Calculated properties

Within CHGNet 0.3.0 (machine-learned potential), IrCoAl2 (P4/mmm) (+3.6% uniaxial strain along [001]) is found to have an average volume per atom of 12.8 Å3/atom. Within PBEsol, SnHfSi2O8 (Imm2) (at 5 GPa) is found to have an average volume per atom of 9.9 Å3/atom. Within PBE, Ti₈Al₄CN₃ (P2/m) is found to have an average volume per atom of 13.4 Å3/atom. Within r2SCAN+rVV10, TiS2 (P-3m1) is found to have an average volume per atom of 19.2 Å3/atom. Experiment gives it a volume of 19.14 Å³/atom (diffraction). Within PET-OMat-S (machine-learned potential), 4H hexagonal Ag is found to have an average volume per atom of 17.8 Å3/atom. In experiments on it, the volume is 18.04 Å³/atom (diffraction). R8 Ge was studied in Tersoff (force field), where its average volume per atom equals 20.9 Å3/atom. Measurements on Ge (Fd-3m) find a volume of 22.63 Å³/atom (diffraction). Within PBE, Re₂Ag (Cmmm) is found to have an average volume per atom of 15.5 Å3/atom. B₂NP (P6̄m2) was studied in r2SCAN+rVV10, where its average volume per atom equals 12.4 Å3/atom.